LiZnN in F-43m (-0.8% biaxial strain in the (110) plane) was studied in HSE06@PBE, where its calculated VBM–CBM gap equals 1.97 eV. Measurements on unstrained LiZnN (F-43m) find a band gap of 1.91 eV (at an unstated temperature).
Within MACE-MPA-0 (machine-learned potential), monoclinic Pd₄Au₃Ag in C2/m (+1.5% biaxial strain in the (100) plane) is found to have a strain energy of 3.273 meV per atom and a mean in-plane stress (negative in compression) of 2.024 GPa.